Simulation summary

compound, space group, system, experiment, functional, remark, result
CrMoN2, Pmm2, -, -, DFT (PBEsol), -, a 2.708 Å; unit-cell parameter b 2.768 Å; c lattice constant 4.762 Å
WNbS3Te, P3m1, "Sb substitutional on Te (Sb_Te), at a (0001) biaxial strain of +0.8% (ordered structure's axes), site fraction 1/4", -, rev-vdW-DF2, -, "a 3.338 Å; c lattice constant 12.52 Å; ⟨dNN⟩ (dopant site, 3-fold coordination) 2.826 Å; volumetric strain based on volume per atom -0.071 %"
ordered InP0.75As0.25, Amm2, "Sb substitutional on As (Sb_As), 1-in-4 replacement", -, DFT (PBE), -, "a 4.264 Å; unit-cell parameter b 8.530 Å; c lattice constant 12.05 Å; ⟨dNN⟩ (dopant site, 4-fold coordination) 2.771 Å; volumetric strain based on volume per atom 1.397 %"
2H delafossite AlCuO2, -, "Mg substitutional on Al (Mg_Al), doped at 1 in 8, biaxially strained by -1% in the (0001) plane", -, DFT (PBEsol), -, "a 2.821 Å; c lattice constant 11.30 Å; ⟨dNN⟩ (dopant site, 6-fold coordination) 1.981 Å; volumetric strain based on volume per atom -0.176 %"
BiCe2O2, I4/mmm, -, "a = 4.037, c = 13.746 Å (ThCr2Si2-type, powder, diffraction)", DFT (PBEsol), -, a 3.974 Å; c lattice constant 12.77 Å; density 8.585 g/cm^3; mean NN distance 2.542 Å; minimum interatomic distance 2.315 Å
ordered AlTe0.25Se0.25S0.5, P3m1, "P substitutional on S (P_S) (site 1 of 2), 1-in-8 replacement", -, PBE+D3(BJ), -, "a 3.733 Å; c lattice constant 15.93 Å; ⟨dNN⟩ (dopant site, 3-fold coordination) 2.336 Å; volumetric strain based on volume per atom -0.911 %"
Sc4AlN5, R-3m, "Hg substituting for Al, 1 in 4", -, DFT (PBEsol), -, "a 3.148 Å; c lattice constant 38.10 Å; ⟨dNN⟩ (dopant site, 6-fold coordination) 2.299 Å; volumetric strain based on volume per atom 2.615 %"
ordered W0.5Mo0.5S1.5Te0.5, P3m1, "Sb substitutional on W (Sb_W) (next to 3 S and 3 Te), 1-in-6 replacement", -, PBE+D3(BJ), -, "a 3.240 Å; c lattice constant 25.31 Å; ⟨dNN⟩ (dopant site, 6-fold coordination) 2.806 Å; volumetric strain based on volume per atom 2.041 %"
α-Li2O, -, -, a = 4.628 Å (antifluorite), DFT (PBEsol), -, a 4.585 Å
Fe, Fm-3m, -, "a = 3.591 Å (γ, fcc, 295 K); Fe (cubic): density = 7.9 g/cm³", DFT (PBEsol), doubtful, a 3.404 Å; density 9.405 g/cm^3; mean NN distance 2.407 Å; average distance d_avg from Fe to the 12 nearest atoms 2.407 Å
SiC, Cmmm, -, -, PBE+D3(BJ), -, a 3.801 Å; unit-cell parameter b 9.662 Å; c lattice constant 3.153 Å
Si2CO6, C2, -, -, DFT (PBEsol), -, a 7.562 Å; unit-cell parameter b 4.833 Å; c lattice constant 5.084 Å
beta-PtI2, -, -, density = 7.65 g/cm³, DFT (PBEsol), -, a 6.743 Å; unit-cell parameter b 8.508 Å; c lattice constant 6.865 Å; density 7.837 g/cm^3; mean NN distance 2.595 Å; conventional unit cell angle β 105.0 degrees
InAlN2, Cm, "O substituting for N (site 1 of 4), 25% O", -, DFT (PBEsol), -, "a 12.06 Å; unit-cell parameter b 3.289 Å; c lattice constant 5.909 Å; ⟨dNN⟩ (dopant site, 4-fold coordination) 2.094 Å; volumetric strain based on volume per atom 2.017 %"
YB2C2, P4/mbm, -, "a = 5.351, c = 3.561 Å (powder X-ray diffraction)", DFT (r2SCAN), -, a 5.334 Å; c lattice constant 3.588 Å
TaNbP2, Pc, "Si substituting for P (site 2 of 2), 12.5% Si", -, DFT (PBEsol), -, "a 4.713 Å; unit-cell parameter b 4.715 Å; c lattice constant 6.103 Å; ⟨dNN⟩ (dopant site, 6-fold coordination) 2.556 Å; volumetric strain based on volume per atom 0.762 %"